Calculated properties

## NbMoSSeTe2 in P3m1, 2 + 2 superlattice
DFT-PBE results
remark: doubtful: it includes the strain energy of another functional's geometry
formation energy from the elements: -0.58 eV per atom

## Mo2NbW in #225
DFT-PBE results
average DOS within approximately ±0.4 eV of the Fermi level: 0.500 states/eV per atom

## Mo2AsPO in #10, superlattice with a 1 + 1 repeat
DFT (LDA) results
theoretical bandgap: 0.00 eV

## IrRe3 in #139
PET-OMat-S (machine-learned potential) results
cell volume per atom: 14.9 Å^3/atom

## TiHfSi2C4 in #156, superlattice with a 1 + 1 repeat
DFT-PBEsol results
me*: 0.55 m_0

## Sn2GeSiO8 in #65
MACE-MPA-0 (machine-learned potential) results
cell volume per atom: 10.6 Å^3/atom

## Cd2ZnMgO4 in #123, superlattice with a 1 + 1 repeat
SevenNet-0 (machine-learned potential) results
cell volume per atom: 12.1 Å^3/atom

## HfSnCl8 in P2, 1 + 1 superlattice
r2SCAN+D3(BJ) results
ρ: 3.595 g/cm^3
mean nearest-neighbour (NN) spacing: 2.377 Å
lattice constant a: 6.167 Å
b-axis lattice constant: 7.288 Å
c-axis lattice parameter: 6.295 Å
∠(a, c) of the conventional cell: 108.5 degrees

## MoWSe3Te in P3m1, 2 + 2 superlattice
HSE06@PBE results
theoretical bandgap: 1.05 eV

## Zr2Mo in Fmmm
SevenNet-0 (machine-learned potential) results
formation energy from the elements: 0.08 eV per atom

## tantalum disulfide, two-dimensional crystal, parallel bilayer, S-on-Ta stacking
DFT (LDA) results
average DOS within approximately ±0.2 eV of the Fermi level: 0.537 states/eV per atom

## BiSbSeTe2, two-dimensional crystal, parallel bilayer, Te-on-Se stacking
r2SCAN+D3(BJ) results
theoretical smallest direct gap: 0.717 eV

## PtPdGe2 in #26
MACE-MPA-0 (machine-learned potential) results
cell volume per atom: 16.6 Å^3/atom

## CoNi2Fe2 in #85, superlattice with a 2 + 2 repeat
SevenNet-l3i5 (machine-learned potential) results
cell volume per atom: 11.3 Å^3/atom

## SnIn3PdCuAu2 in #25, superlattice with a 3 + 3 repeat
PET-OMAD-S (machine-learned potential) results
cell volume per atom: 19.1 Å^3/atom

## gadolinium scandate in #156, superlattice with a 3 + 3 repeat
DFT-PBE results
hole effective mass (harmonic mean over directions): 1.093 m_0
maximum local spin moment: 6.750 μB

## Bi2LiNaTe4 in #119, superlattice with a 1 + 1 repeat
DFT-r2SCAN results
cell volume per atom: 31.3 Å^3/atom

## WSSe, sheet
r2SCAN+rVV10 results
remark: doubtful
IP: 5.98 eV

## TiGeO4 in #51, superlattice with a 2 + 2 repeat
DFT-PBEsol results
cell volume per atom: 11.0 Å^3/atom

## Ga3P2As in P-4m2
PET-OMat-S (machine-learned potential) results
formation energy from the elements: -0.38 eV per atom

## GeSSe, two-dimensional crystal, bilayer, parallel stacking, Se over Se
PBEsol+D3(BJ) results
remark: doubtful
work function Φ: 6.01 eV

## GaInScN3 in #44
DFT-PBE results
hole effective mass (harmonic mean over directions): 0.479 m_0

## carbon, two-dimensional crystal, bilayer, parallel stacking, C above a hollow site
DFT (LDA) results
interlayer binding energy of the bilayer: 0.151 J/m²

## AgNiPdSn in P3m1
PET-OMat-S (machine-learned potential) results
formation energy from the elements: 0.01 eV per atom

## Mg2SeS in P4/nmm, 4 + 4 superlattice
PBE+D3(BJ) results
theoretical bandgap: 2.14 eV

## AsSbSe2Te, two-dimensional crystal
DFT-r2SCAN results
remark: doubtful: it includes the strain energy of another functional's geometry
formation energy from the elements: -0.07 eV per atom

## molybdenum ditelluride, two-dimensional crystal, bilayer, 180° twist, Te on top of Te
HSEsol results
IP: 5.30 eV

## TiSeTe, two-dimensional crystal
PBE+D3(BJ) results
formation energy from the elements: -0.79 eV per atom

## Ga4N2AsP in #6, superlattice with a 1 + 1 repeat
optB88-vdW results
average DOS within approximately ±0.4 eV of the Fermi level: 0.067 states/eV per atom

## ZnMgSrN2 in #13, superlattice with a 2 + 2 repeat
PET-OMat-S (machine-learned potential) results
cell volume per atom: 14.3 Å^3/atom

## potassium tetrafluoroaluminate in #119
DFT-r2SCAN results
cell volume per atom: 15.1 Å^3/atom
measured: KAlF4 (P4/mbm): volume = 13.05 Å³/atom (diffraction)

## Pt2La2SiGe in #44, superlattice with a 1 + 1 repeat
DFT-r2SCAN results
ρ: 9.404 g/cm^3
mean nearest-neighbour (NN) spacing: 2.696 Å
lattice constant a: 4.251 Å
b-axis lattice constant: 4.315 Å
c-axis lattice parameter: 14.80 Å
average distance between Ge and its 3 nearest neighbours: 2.539 Å